compound & symmetry & system & method & remark & result & expt. \\
\hline
Y$_{5}$Sc$_{3}$C$_{2}$N$_{2}$S$_{4}$ & Cm & - & PET-OMat-S (machine-learned potential) & - & volume 17.1 Å^3/atom & - \\
Pd5Ag2CuAuSn3 & Cm & - & PET-MAD-S 1.6 (machine-learned potential) & - & volume 16.9 Å^3/atom & - \\
Ca$_{4}$PbGeO$_{8}$ & Cmmm & - & r2SCAN meta-GGA & - & volume 13.3 Å^3/atom & - \\
Cd$_{2}$In$_{2}$O$_{5}$(11-20) slab & R3m & film thickness 7.1 Å & HSEsol+SOC & - & ionization energy 6.58 eV & - \\
SnO$_{2}$(001) slab & Pnma & film thickness 16.9 Å & GGA-PBEsol & - & calculated direct band gap 1.587 eV & bulk SnO2 (P42/mnm): band gap = 3.6 eV (300 K, optical) \\
Ti$_{2}$CoIrAs$_{2}$ & P-4m2 & - & SevenNet-l3i5+D3(BJ) (machine-learned potential) & - & volume 16.0 Å^3/atom & - \\
Al1 Hf1 Ir2 Sr1 & I-4m2 & neutral Hf vacancy, 25-atom supercell & GGA-PBEsol & - & density of states N(E) averaged over approximately E$_{F}$ ± 0.4 eV 0.466 states/eV per atom & - \\
Sc$_{3}$Pd$_{2}$In$_{3}$ & P-62m & - & GGA-PBEsol & without LO-TO splitting & highest optical phonon frequency at Γ 219 cm⁻¹ & - \\
PS$_{2}$ & P-3m1 & - & r²SCAN+D3(BJ) & - & bulk modulus B 50 GPa & - \\
HfTi$_{2}$Ge$_{2}$ & P4/mbm & neutral Hf-site vacancy, 30-atom host supercell, chemical potentials taken from the elemental phases & GGA-PBEsol & - & formation enthalpy 3.15 eV & - \\
Sc$_{3}$Hf$_{2}$N$_{4}$ & C2/m & - & r²SCAN+SOC & - & density of states N(E) averaged over approximately E$_{F}$ ± 0.4 eV 0.330 states/eV per atom & - \\
MoVSe2Te2 & Pm & - & HSE06 hybrid DFT & doubtful: it includes the strain energy of another functional's geometry & enthalpy of formation -0.55 eV/atom & - \\